Computed values

## Zn4HgSeTe4 (P1), +2.4% biaxial strain in (001), no Poisson relaxation
PBEsol results
harmonic mean of the directional hole effective masses: 0.109 m₀
energy relative to the unstrained structure: 10.55 meV atom⁻¹
mean in-plane stress (negative in compression): 2.499 GPa

## CoPtRu6Si8 (Pm)
AM05 results
calculated E_gap: 0.00 eV

## defect chalcopyrite manganese gallium selenide, uniaxial strain ε = +0.5% along [001]
TPSS results
maximum site-projected spin moment: 4.294 Bohr magnetons
energy relative to the unstrained structure: 0.058 meV atom⁻¹
stress along the uniaxial loading direction (positive for tension): 0.149 GPa
measured: unstrained MnGa2Se4 (I-4): ordered moment = 4.8 μB (for Mn, neutron powder diffraction at 4.2 and 3 K)

## TaTcIrAl (P4_2/mmc)
HSE06 results
remark: doubtful: it includes the strain energy of another functional's geometry
ΔE relative to the F-43m configuration: 78.24 meV atom⁻¹

## V4Mo3Rh (P4/mmm)
PET-OMat-S (machine-learned potential) results
formation energy: -0.17 eV atom⁻¹

## LaMnAl6 (P4/mmm)
MACE-MPA-0 (machine-learned potential) results
bulk modulus B: 77 GPa

## Zr2HfPdSi4 (Pm), uniaxial strain ε = +2.4% along [100]
MACE-MPA-0 (machine-learned potential) results
atomic volume: 17.1 A^3/atom

## hafnium germanate (HfGeO4) (Cmmm)
mBJ results
conduction-band effective mass: 0.43 m₀